1. ZrVSe4 (zirconium vanadium selenide) (Pc, monoclinic): SevenNet-l3i5 (machine-learned potential) (remark: doubtful: it relaxed to a cell whose proportions differ from the given one's by over 8%) Voigt–Reuss–Hill shear modulus 21.91 GPa, Young's modulus (Voigt–Reuss–Hill average) 57.98 GPa, VRH Poisson's ratio 0.323, longitudinal sound velocity vl (polycrystalline) 3.762 km/s, polycrystalline transverse sound velocity 1.922 km/s, θD^el 231.0 K
2. ordered ZnS0.5Se0.5 (P-4m2, tetragonal): revPBE+D3(BJ) Voigt–Reuss–Hill shear modulus 28.99 GPa, Young's modulus (Voigt–Reuss–Hill average) 76.78 GPa, elastic modulus C11 120.5 GPa, elastic modulus C12 36.64 GPa, elastic modulus C13 61.20 GPa
3. LiCuBi2S6 (lithium copper bismuth sulfide) (R3, rhombohedral): MACE-MPA-0 (machine-learned potential) Voigt–Reuss–Hill shear modulus 12.91 GPa, Young's modulus (Voigt–Reuss–Hill average) 36.03 GPa, elastic modulus C11 79.90 GPa, elastic modulus C12 48.43 GPa, elastic modulus C13 45.11 GPa, elastic modulus C33 77.71 GPa
4. ZrW3C4 (zirconium tungsten carbide) (R-3m, rhombohedral): SevenNet-l3i5 (machine-learned potential) Voigt–Reuss–Hill shear modulus 61.17 GPa, Young's modulus (Voigt–Reuss–Hill average) 172.0 GPa, elastic modulus C11 387.7 GPa, elastic modulus C12 240.7 GPa, elastic modulus C13 277.6 GPa, elastic modulus C33 384.5 GPa
5. lithium bromide (Fm-3m, cubic), cell parameters taken from LiCl: PET-MAD-S 1.6 (machine-learned potential) Voigt–Reuss–Hill shear modulus 35.50 GPa, Young's modulus (Voigt–Reuss–Hill average) 89.69 GPa, elastic modulus C11 121.5 GPa, elastic modulus C12 33.92 GPa, elastic modulus C44 30.84 GPa, VRH Poisson's ratio 0.263; vs experiment: unstrained LiBr (NaCl structure, Fm-3m): shear modulus 15.02 GPa (polycrystal, 298 K, Voigt-Reuss-Hill average of single-crystal constants, from single-crystal elastic constants), Young's modulus 37.67 GPa (polycrystal, 298 K, Voigt-Reuss-Hill average of single-crystal constants, from single-crystal elastic constants); unstrained LiBr (rock salt, Fm-3m): Poisson's ratio 0.253 (295 K, Hill average of single-crystal elastic constants, ultrasonic pulse)
6. In3BP4 (R3m, rhombohedral): PET-OMAD-S (machine-learned potential) Voigt–Reuss–Hill shear modulus 28.62 GPa, Young's modulus (Voigt–Reuss–Hill average) 75.96 GPa, elastic modulus C11 100.3 GPa, elastic modulus C12 56.71 GPa, elastic modulus C13 47.12 GPa, elastic modulus C33 166.8 GPa
7. ordered InP0.2As0.4Sb0.4 (R3m, rhombohedral): PET-MAD-S 1.6 (machine-learned potential) Voigt–Reuss–Hill shear modulus 23.28 GPa, Young's modulus (Voigt–Reuss–Hill average) 60.65 GPa, elastic modulus C11 85.39 GPa, elastic modulus C12 34.89 GPa, elastic modulus C13 31.02 GPa, elastic modulus C33 97.02 GPa
8. BP (F-43m), on the lattice of BAs: PBE Voigt–Reuss–Hill shear modulus 118.8 GPa, Young's modulus (Voigt–Reuss–Hill average) 233.1 GPa, elastic modulus C11 224.8 GPa, elastic modulus C12 0.02 GPa, elastic modulus C44 123.2 GPa; vs experiment: unstrained BP (F-43m): shear modulus 136 GPa, Young's modulus 324 GPa, C12 83 GPa (single crystal, picosecond interferometry at room temperature); unstrained BP (cubic, F-43m): C11 315 GPa (single crystal, 298 K); unstrained BP (zincblende, F-43m): C44 160 GPa (298 K, Brillouin scattering)
9. rock-salt lead(II) selenide (Fm-3m, cubic): PBEsol Voigt–Reuss–Hill shear modulus 30.40 GPa, Young's modulus (Voigt–Reuss–Hill average) 76.85 GPa, elastic modulus C11 139.6 GPa, elastic modulus C12 11.62 GPa, elastic modulus C44 17.53 GPa; vs experiment: shear modulus 25.3 GPa (300 K, from measured sound speeds, ultrasonic pulse-echo), Young's modulus 65.2 GPa (300 K, ultrasonic pulse-echo), C11 124 GPa (cubic), C12 19.7 GPa (rock salt, 77.4 K), C44 15.91 GPa (298 K)
10. SrPbZrHfO6 (Pm, monoclinic): SevenNet-l3i5 (machine-learned potential) Voigt–Reuss–Hill shear modulus 57.80 GPa, Young's modulus (Voigt–Reuss–Hill average) 151.2 GPa
11. RbPb2PBr2 (P-6m2, hexagonal): PBE Voigt–Reuss–Hill shear modulus 12.70 GPa, Young's modulus (Voigt–Reuss–Hill average) 32.97 GPa, elastic modulus C11 38.28 GPa, elastic modulus C12 20.82 GPa, elastic modulus C13 18.10 GPa
12. ScLuO3 (scandium lutetium oxide) (R-3c, rhombohedral): SevenNet-0+D3(BJ) (machine-learned potential) Voigt–Reuss–Hill shear modulus 42.52 GPa, Young's modulus (Voigt–Reuss–Hill average) 115.7 GPa, elastic modulus C11 259.3 GPa, elastic modulus C12 203.2 GPa, elastic modulus C13 73.99 GPa, elastic modulus C33 148.3 GPa